Crystal; Symmetry; Case; Method; Mean atomic volume [Å³/atom]; measured
WMo2; P-3m1; -; PBE; 16; -
AuTe2I; Pmma; -; PBEsol; 30; volume = 30.24 Å³/atom (diffraction)
ordered Sc0.25In0.5Ga0.25N; Cmmm; +0.75% uniaxial strain along [001]; PBE; 12; -
ordered In0.25Ga0.75S; P3m1; -; PET-OMat-S+D3(BJ) (machine-learned potential); 23; -
PbSi4C2Ge3; R3m; -; GFN1-xTB (tight binding); 18; -
tantalum tin sulfide TaSnS2; P63/mmc; -; PET-OMat-S (machine-learned potential); 21; volume = 20.49 Å³/atom (diffraction)
WMoTe4; P-3m1; -; rev-vdW-DF2; 26; -
WCrO6; P4/mmm; -; MACE-MPA-0 (machine-learned potential); 14; -
ordered Sn0.8Ge0.2SSe; P3m1; -3% uniaxial strain along [11-20]; PET-OMat-S+D3(BJ) (machine-learned potential); 23; -
Al-Cu compound AlCu; R-3m; -2% biaxial strain in the (0001) plane; EAM (force field); 13; unstrained AlCu (C2/m): volume = 14.03 Å³/atom (diffraction)
Ti2NP; R-3m; -; PET-OMat-S (machine-learned potential); 12; -
niobium platinum palladium silicide Nb2PtPdSi2; Pmn21; +3% biaxial strain in the (001) plane; PET-OMat-S (machine-learned potential); 16; -
potassium silver vanadium selenide K2AgVSe4; Fddd; -2% biaxial strain in the (001) plane; PBEsol; 27; unstrained K2AgVSe4 (Fddd): volume = 28.67 Å³/atom (diffraction)
Mo-Ag compound MoAg; P4/mmm; +1.2% biaxial strain in the (001) plane; LDA; 16; -
CuZnO2; P3m1; -; PBE; 12; -
W4Nb; I4/mmm; -; PET-OMat-S (machine-learned potential); 17; -